Computed values

| compound | symmetry | case | method | result | experimental value |
|---|---|---|---|---|---|
| rhombohedral LiCa2AgCl6 | R3 | +1% (0001) biaxial strain | HSE06 | lattice strain Δd/d_0 of the (0001) planes -1.051 % | - |
| rhombohedral Ta2W3Nb2 | R-3m | - | HSE06 | formation energy per atom 0.0 eV/atom | - |
| tetragonal Ta2O5 | I4/mmm | - | MACE-MPA-0 (machine-learned potential) | mean atomic volume 19 A^3/atom | Ta2O5 (Pmmm): volume = 12.73 Å³/atom (diffraction) |
| La12CoAuIn4 | P-62m | - | r²SCAN | electronic DOS in a window of about ±0.4 eV centered on the Fermi energy 1.113 states/eV per atom | - |
| MgCrFe2B4 | Pmmm | - | SevenNet-0 (machine-learned potential) | wavenumber of the lowest-lying optical phonon at the Brillouin zone centre (negative if imaginary) 109.6 1/cm | - |
| trigonal NbSn2PtTe8 | P3m1 | - | rev-vdW-DF2 | mean atomic volume 29 A^3/atom | - |
| tetragonal SnS3 | P4/nmm | - | PBEsol | formation energy per atom 0.0 eV/atom | - |
| CdHfF6 | R-3 | at 6 GPa | r2SCAN+rVV10 | mean atomic volume 13 A^3/atom | - |